First-principles data

Calculations on BeSnO3 (beryllium tin oxide) [Cmcm] with r²SCAN yield a shear modulus G of 72 GPa and a tensile modulus of 190 GPa. With r²SCAN+rVV10, we obtain for Bi4CdS7 [P-3m1] a shear modulus G of 22 GPa and a tensile modulus of 55 GPa. Calculations on Mo4ReN3 (molybdenum rhenium nitride) [P3m1] with r²SCAN yield a shear modulus G of 168 GPa and a tensile modulus of 435 GPa. Calculations on Mg2Zn3O8H8Br4Cl2 [P-1] with r²SCAN+rVV10 yield a shear modulus G of 12 GPa and a tensile modulus of 32 GPa. Calculations on Ag2CdGeTe4 [I-42m] with r²SCAN yield a shear modulus G of 14 GPa and a tensile modulus of 38 GPa. With r²SCAN, we obtain for Cs2CdTiO4 (cesium cadmium titanium oxide) [I-4] a shear modulus G of 13 GPa and a tensile modulus of 37 GPa. Calculations on Zn3AsP [I4_1/acd] with r²SCAN+rVV10 yield a shear modulus G of 35 GPa and a tensile modulus of 89 GPa. Calculations on SrCaMg4BiSb3 [P2_1/m] with r²SCAN yield a shear modulus G of 18 GPa and a tensile modulus of 47 GPa. Calculations on hexagonal ErInO3 with r²SCAN yield a shear modulus G of 66 GPa and a tensile modulus of 176 GPa. With r²SCAN, we obtain for intermetallic SrPb2Sn2 [Cmcm] a shear modulus G of 16 GPa and a tensile modulus of 43 GPa. With r²SCAN, we obtain for BaSr2Be4Si4B4O21 [Pmn2_1] a shear modulus G of 60 GPa and a tensile modulus of 142 GPa. Calculations on CaLa2Si2S2 [R-3m] with r²SCAN yield a shear modulus G of 39 GPa and a tensile modulus of 100 GPa. Calculations on CsNa3Ga4Sb16 [P21/m] with r²SCAN+rVV10 yield a shear modulus G of 17 GPa and a tensile modulus of 41 GPa. Calculations on Mg6BeB2 [P31m] with PBEsol yield a shear modulus G of 37 GPa and a tensile modulus of 90 GPa. With r²SCAN, we obtain for Sc2Au2SnSi (scandium gold tin silicide) [R3m] a shear modulus G of 50 GPa and a tensile modulus of 130 GPa. With r²SCAN+rVV10, we obtain for TlBaGaTe5 [I4/mcm] a shear modulus G of 15 GPa and a tensile modulus of 38 GPa. With r²SCAN, we obtain for Ni2AsSe [P-6m2] a shear modulus G of 44 GPa and a tensile modulus of 118 GPa. Calculations on intermetallic YTcRu [Cmcm] with r²SCAN yield a shear modulus G of 37 GPa and a tensile modulus of 104 GPa. Calculations on LuYGaSbO7 [Imma] with r²SCAN yield a shear modulus G of 107 GPa and a tensile modulus of 271 GPa. Calculations on Ca3Mg6SnGeSi3 [P6_3] with r²SCAN yield a shear modulus G of 42 GPa and a tensile modulus of 99 GPa. Calculations on molybdenum trioxide [I4/m] with r²SCAN+U yield a shear modulus G of 46 GPa and a tensile modulus of 114 GPa. With r²SCAN+rVV10, we obtain for B4O3N2 [P1] a shear modulus G of 61 GPa and a tensile modulus of 151 GPa. Calculations on FeV2O6 [C2/c] with r²SCAN+U yield a shear modulus G of 30 GPa and a tensile modulus of 77 GPa. Calculations on V2W3O14 (vanadium tungsten oxide) [P2/c] with r²SCAN+U yield a shear modulus G of 52 GPa and a tensile modulus of 133 GPa. With r²SCAN+rVV10, we obtain for ordered GaTe0.5Se0.5 [P6_3mc] a shear modulus G of 18 GPa and a tensile modulus of 44 GPa. With r²SCAN, we obtain for Lu5Y5Pt8Cu2Sn2Sb8 [I-4] a shear modulus G of 54 GPa and a tensile modulus of 138 GPa. Calculations on Lu3Pd8Sb4 (lutetium palladium antimonide) [Fm-3m] with r²SCAN yield a shear modulus G of 31 GPa and a tensile modulus of 87 GPa. Calculations on Li10ZnP4 [P-43m] with r²SCAN yield a shear modulus G of 40 GPa and a tensile modulus of 93 GPa. Calculations on SrLa7Ni4Se8S8 [Cm] with r²SCAN yield a shear modulus G of 32 GPa and a tensile modulus of 83 GPa. Calculations on cinnabar-type mercury selenide with r²SCAN+D4 yield a shear modulus G of 13 GPa and a tensile modulus of 31 GPa. Experiment gives HgSe (F-43m) a shear modulus of 14.8 GPa (isotropic average of measured elastic constants). Calculations on YCo3O6 (yttrium cobalt oxide) [C2/m] with r²SCAN yield a shear modulus G of 95 GPa and a tensile modulus of 240 GPa. With PBEsol, we obtain for Zr4RhN2 (zirconium rhodium nitride) [I4/mmm] a shear modulus G of 79 GPa and a tensile modulus of 210 GPa.